According to rVV10, a Ni-for-Hf substitution (Ni_Hf) in CdI2-type HfTe2 (sublattice concentration 1/9) has a density of electronic states g(E) within roughly 0.4 eV on either side of the Fermi level of 0.370 states/eV per atom. When undoped AgGaS2 (I-42d) is measured, the band gap is 2.7 eV (77 K, photoluminescence excitation). According to DFT-HSE06, a Te-for-Ga substitution (Te_Ga) in chalcopyrite AgGaS2 (#122) (sublattice concentration 1/8) (remark: doubtful: a hybrid seldom loses a moment, so this one has probably kept a false state from its start) has a computed max. energy gap near E_F of 1.273 eV, a computed highest occupied to lowest unoccupied eigenvalue gap of 0.000 eV, a net spin magnetic moment per cell of 0.000 μ_B and a highest spin moment of any atom of 0.000 μ_B. According to DFT-r2SCAN, a Hg-for-In substitution (Hg_In) (next to 6 Cu and 6 In) in CuIn (#12) (sublattice concentration 1/15) has a density of electronic states g(E) within roughly 0.4 eV on either side of the Fermi level of 0.223 states/eV per atom. According to rev-vdW-DF2, neutral interstitial H (H_i) in BaPdN (#131) (24-atom host supercell, chemical potentials taken from the elemental phases) (remark: doubtful: it includes the strain energy of another functional's geometry) has an energy of formation of 0.3 eV. At the DFT-HSE06 level, a (001)-oriented surface of Ti5Co6Ni (#71) (11.8 Å thin film) (remark: doubtful: it includes the strain energy of another functional's geometry) shows an E_surf of 2.6 J/m². At the DFT-r2SCAN level, As substituting for Mn in MnAl6 (Cmcm) (1 in 4) shows a density of electronic states g(E) within roughly 0.4 eV on either side of the Fermi level of 0.383 states/eV per atom. According to DFT-PBEsol, a neutral Sc-on-Ga antisite (4-fold site) in Sr2ScAu4Ga3 (P-4m2) (30-atom cell) has a density of electronic states g(E) within roughly 0.4 eV on either side of the Fermi level of 0.610 states/eV per atom. Experimentally, Cu3Al (phase not stated) has a formation enthalpy of -16.8 kcal/mol (298 K). According to DFT-r2SCAN, Cu3Al (P63/mmc) has a formation energy of -0.2 eV per atom. At the PET-MAD-S 1.6 (machine-learned potential) level, ordered Zr0.5Ti0.5VN2 (#160) shows an elastic tensor component C44 of 177.5 GPa and a ν_H of 0.278. At the AM05 level, a (110)-oriented surface of NbW4Mo5 (#123) (8.9 Å thin film) shows a density of electronic states g(E) within roughly 0.2 eV on either side of the Fermi level of 0.775 states/eV per atom. According to DFT-PBEsol, BaSrCoVO6 (F-43m) (remark: doubtful: the cell and its end members may not have kept one structure) has an enthalpy of mixing ΔH_mix from the Fm-3m end members Sr2CoVO6 and Ba2CoVO6 of 3.581 meV/atom. According to r²SCAN+D3(BJ), a neutral Al-on-Ga antisite in SrGa2Al6 (P4/mmm) (36-atom cell) has a density of electronic states g(E) within roughly 0.4 eV on either side of the Fermi level of 0.393 states/eV per atom. According to BLYP, In3Ga3N5As (#8) (remark: doubtful: it includes the strain energy of another functional's geometry) has a formation energy of 0.0 eV per atom. According to DFT-PBEsol, ordered RhPSe0.5S0.5 (#4) has a median of the energy distribution of optical transitions of 3.207 eV and an enthalpy of mixing ΔH_mix from the P213 end members RhPSe and RhPS of 14.07 meV/atom. According to DFT-r2SCAN, a Ge-for-In substitution (Ge_In) in L21 ErCu2In (sublattice concentration 1/8) has a density of electronic states g(E) within roughly 0.4 eV on either side of the Fermi level of 0.990 states/eV per atom, a spin polarization near E_F of -69.56 %, a net spin magnetic moment per cell of 23.74 μ_B and a highest spin moment of any atom of 2.942 μ_B. According to HISS, AuCu2In4 (#12) has a computed bandgap energy of 0.0 eV.